tetragonal Ge₂SeTe (P4/mmm, tetragonal) by DFT (r2SCAN) => volume 24.5 Å³ per atom
Li4CdN2 (C2/m), +1.2% biaxial strain in the (0001) plane by MACE-MPA-0 (machine-learned potential) => volume 11.6 Å³ per atom
monoclinic TaNaI₆ (C2/m, monoclinic) by r²SCAN+D3(BJ) => volume 38.9 Å³ per atom
Li2C2N2SeS (Pm) by DFT-PBEsol => volume 21.7 Å³ per atom
CuH (Fm-3m) by DFT (LDA) => volume 6.8 Å³ per atom [measured: CuH (P63mc): volume = 8.36 Å³/atom (diffraction)]
orthorhombic ZnCuRuMg (Pmmm, orthorhombic), ε_biax = +1.2% in the (001) plane by DFT-PBEsol => volume 13.8 Å³ per atom
Zn3Sn3S4Se2 (C2/m) by PET-MAD-S 1.6 (machine-learned potential) => volume 21.6 Å³ per atom
In3PAs2 (P-3m1) by PET-OMat-S (machine-learned potential) => volume 22.9 Å³ per atom
In2F3 (C2/m) by DFT-PBEsol => volume 18.0 Å³ per atom
rhombohedral Pb₄GeS₂Se₃ (R3̄m, rhombohedral) by r²SCAN+SOC => volume 26.7 Å³ per atom
tetragonal CuUP₂ (P4/nmm, tetragonal) by OFR2 => volume 16.5 Å³ per atom
RhPdP (P4/nmm) by DFT-PBEsol => volume 14.0 Å³ per atom
rhombohedral TiRaF₆ (R3̄m, rhombohedral) by DFT-PBEsol => volume 14.9 Å³ per atom
ScZn3AlO6 (R3m), -1.5% biaxial strain in the (11-20) plane by hybrid DFT (HSE06) => volume 11.1 Å³ per atom
tetragonal BiIn (P4/nmm, tetragonal), ε_biax = +0.8% in the (110) plane by DFT (LDA) => volume 29.4 Å³ per atom [measured: unstrained BiIn (P4/nmm): volume = 29.88 Å³/atom (diffraction)]
ZnCdHg4S2Se4 (Cm), +1.5% biaxial strain in the (100) plane by Stillinger-Weber (force field) => volume 26.5 Å³ per atom
cubic PtLi₂Cl₆ (Fm3̄m, cubic) by OFR2 => volume 23.0 Å³ per atom
rhombohedral VCu₃SSe₃ (R3m, rhombohedral) by optB88-vdW => volume 21.6 Å³ per atom
Y4Au3Zn (P4/mmm), -2% biaxial strain in the (001) plane by DFT (r2SCAN) => volume 22.5 Å³ per atom
rhombohedral CdNaF₃ (R3c, rhombohedral) by hybrid DFT (HSE06) => volume 14.7 Å³ per atom
rhombohedral Zn₂LuSbO₆ (R3, rhombohedral) by DFT-PBEsol => volume 11.7 Å³ per atom
tetragonal In₅Zr₄Zn (P4/mmm, tetragonal) by PET-OMAD-S (machine-learned potential) => volume 20.8 Å³ per atom
rhombohedral SnS₂ (R3̄m, rhombohedral) by r²SCAN+D3(BJ) => volume 23.2 Å³ per atom
Ti2NiZn5 (I4/mmm), +1% biaxial strain in the (110) plane by DFT (r2SCAN) => volume 14.0 Å³ per atom